Simulation summary

Measurements on Re2O7 (P212121) find a formation enthalpy of -1238 kJ/mol, or -1.426 eV/atom (298 K). Within RPBE, Re2O7 (perrhenic anhydride) (space group No. 19) (remark: it relaxed far from the starting structure) is found to have a formation energy per atom of -1.5 eV per atom.
Experiment gives LuAl2 (Fd-3m) a = 7.742 Å (powder XRD). cubic Laves phase LuAl2 was studied in vdW-DF-cx, where its cell parameter a equals 7.690 Å.
orthorhombic LaInO3 (space group Pnma) was studied in HSE06, where its calculated direct gap Eg^dir equals 4.34 eV.
Within r2SCAN, scheelite strontium tungsten oxide (remark: the highest polar mode's) is found to have a zone-center TO phonon frequency of 818 cm⁻¹.
In experiments on Li2In2GeSe6 (Cc), the band gap is 2.3 eV (powder). Within PBEsol, Li2In2GeSe6 (space group Cc) is found to have a calculated direct gap Eg^dir of 1.13 eV.
In the lab, YVO4 (I41/amd) shows a static permittivity of 11.03 (polycrystal, microwave TE01δ resonator). Within r²SCAN+D4, wakefieldite (yttrium vanadate) is found to have a low-frequency dielectric constant of 11.
In the lab, Ni2MnGa (Fm-3m) shows a = 5.81 Å (austenite). Within PBE+D3, cubic Heusler Ni2MnGa is found to have a cell parameter a of 5.739 Å.
Experimentally, RbCoF3 (Pm-3m) has a highest zone-centre phonon of 372.6 cm⁻¹ (infrared reflectivity fit). RbCoF3 (rubidium cobalt trifluoride) (space group No. 221) was studied in r²SCANh (remark: without LO-TO splitting), where its ω_max(Γ) equals 391 cm⁻¹.
As measured, LiNbO3 (R3c) has a bulk modulus of 112 GPa. ferroelectric lithium metaniobate was studied in PBE, where its bulk modulus K equals 103 GPa.
Ca1 P2 Zn2 (space group No. 164) was studied in HSE06, where its calculated direct gap Eg^dir equals 1.88 eV.
As measured, GeSe (Pnma) has a formation enthalpy of -50.3 kJ/mol, or -0.261 eV/atom (298.15 K, fluorine combustion calorimetry). α-GeSe (space group Pnma) was studied in revPBE+D3 (remark: D3 may have made this false), where its formation energy per atom equals -0.3 eV per atom.
As measured, AlAs (F-43m) has a formation enthalpy of -27.8 kcal/mol (298 K). zinc-blende aluminium arsenide was studied in HSEsol, where its formation energy per atom equals -0.6 eV per atom.
Within PBE+D3, CoPS3 (cobalt thiophosphate) (space group No. 12) is found to have a volume per atom of 17 Å3/atom.
When ScCu (Pm-3m) is measured, a = 3.257 Å (experimental lattice constant quoted from earlier work). B2 ScCu was studied in HSE06+D3, where its cell parameter a equals 3.194 Å.
As measured, LaAl3 (P63/mmc) has a formation enthalpy of -176 kJ/mol, or -0.456 eV/atom (powder, direct calorimetry). D019 lanthanum trialuminide was studied in MACE-MPA-0 (a learned potential that was trained on PBE), at its own relaxed structure and not DFT's, where its formation energy per atom equals -0.5 eV per atom.
As measured, ThSi (Pnma) has a volume of 24.08 Å³/atom (diffraction). FeB-type thorium monosilicide was studied in PBE, where its volume per atom equals 24 Å3/atom.
Within r2SCAN, Ba2 O11 Te2 V2 (space group No. 11) is found to have a calculated direct gap Eg^dir of 3.57 eV.
Experiment gives Y3Al5O12 (Ia-3d) a refractive index of 1.833 (garnet, single crystal, at 589 nm). YAG (yttrium aluminium garnet) was studied in revPBE (remark: of the electrons alone, at long wavelengths), where its index of refraction (n) equals 1.90 and its birefringence δ equals 0.000.
hexagonal lanthanum oxysulphide (on the r2SCAN structure) was studied in r²SCAN0, where its calculated VBM–CBM gap equals 5.0 eV.
As measured, Sm (R-3m) has a = 3.626, c = 26.222 Å (α, 293 K). alpha-samarium metal was studied in OFR2, where its cell parameter a equals 3.625 Å and its lattice constant c equals 26.069 Å.
When TlMnCl3 (phase not stated) is measured, the ordered moment is 4.7 μB (for Mn, 4.2 K, neutron diffraction). cubic perovskite TlMnCl3 (space group Pm-3m) was studied in PBE0, where its spin magnetic moment μS on the manganese atom equals 4.47 Bohr magnetons.
Within r2SCAN, BaMnF4 (space group Cmc21) is found to have a Young's modulus of a randomly oriented polycrystal of 61.6 GPa, an isotropic Poisson's ratio of 0.325, an elastic stiffness constant C11 of 141 GPa, an elastic stiffness constant C12 of 41.3 GPa, an elastic stiffness constant C13 of 60.1 GPa and an elastic stiffness constant C33 of 68.1 GPa.
Measurements on ZnCo2O4 (Fd-3m) find a = 8.124 Å (spinel). Within revPBE+D3, ZnCo2O4 (space group Fd-3m) is found to have a cell parameter a of 8.112 Å.
As measured, CdSe (α, P63mc) has a formation enthalpy of -142 kJ/mol (298.15 K, third-law evaluation of vapour pressures, Knudsen torsion effusion). cubic cadmium(II) selenide (space group No. 216) was studied in rVV10, where its formation energy per atom equals -0.6 eV per atom.
Experiment gives Eu1 Os4 Sb12 (Im-3) a saturation moment per atom of 0.353 μB (filled skutterudite, single crystal, printed per Eu). Eu1 Os4 Sb12 (space group No. 204) was studied in PBE0 (remark: in its own antiferromagnetic order), where its magnetic moment equals 0.0 Bohr magnetons per atom.
When As2O3 (P21/c) is measured, the band gap is 4.0 eV (monoclinic). claudetite (As2O3) (space group P21/c) (on the r2SCAN+rVV10 structure) was studied in HSE06 with spin-orbit coupling, where its calculated direct gap Eg^dir equals 5.22 eV.
As measured, GdPd (Cmcm) has a = 3.736, b = 10.55, c = 4.548 Å (diffraction, on the paper's own axes). GdPd (space group Cmcm) was studied in PBE+D3, where its cell parameter a equals 3.705 Å, its lattice parameter b equals 10.562 Å and its lattice constant c equals 4.532 Å.
Within revPBE, Ag2 Rb1 S4 Sb1 (space group No. 154) (remark: it relaxed far from the starting structure) is found to have a formation energy per atom of -0.4 eV per atom.
Experiment gives V3Ga (Pm-3n) a Debye temperature of 310 K (0 K, calorimetric, argon-quenched from 1250 °C). Within optB86b-vdW, A15 vanadium-gallium is found to have a longitudinal velocity of sound of 5.39 km s⁻¹, a transverse speed of sound of 1.53 km s⁻¹ and a Debye temperature of 218 K.
In experiments on Rh3 Th1 (Pm-3m), the volume is 17.73 Å³/atom (diffraction). Rh3 Th1 (space group No. 221) was studied in OFR2, where its volume per atom equals 17 Å3/atom.
Measurements on CdSnP2 (I-42d) find a band gap of 1.14 eV. chalcopyrite cadmium tin diphosphide (space group No. 122) (on the r2SCAN+rVV10 structure) was studied in mBJ, where its calculated direct gap Eg^dir equals 1.24 eV.
In experiments on ZnTe (F-43m), the band gap is 2.28 eV (cubic, 300 K, direct). Within G0W0@r²SCAN, plus r²SCAN's shift by spin-orbit coupling, zinc-blende ZnTe (on the r2SCAN+rVV10 structure) is found to have a calculated direct gap Eg^dir of 2.37 eV.